DFT results

When CdTe (wurtzite, P63mc) is measured, the band gap is 1.53 eV (nanostructure, micro-photoluminescence). When unstrained CdTe (F-43m) is measured, the hole mass is 0.72 mₑ (of the heavy hole). With hybrid DFT (HSE06), we obtain for hexagonal CdTe (+1.5% shear strain between [0001] and [11-20]) a calculated E<sub>g</sub>^dir of 1.528 eV, a reciprocal of the direction-averaged inverse hole effective mass of 0.263 mₑ, a ΔE vs. the undeformed cell of 0.305 meV atom⁻¹ and a shear stress σ<sub>s</sub> of 0.181 GPa.
In the lab, unstrained CdO (Fm-3m) shows a smallest direct gap of 2.3 eV (approximate). Calculations on B1 CdO (+0.8% biaxial strain in the (001) plane) with hybrid DFT (HSE06) (remark: doubtful) yield a calculated E<sub>g</sub>^dir of 2.098 eV.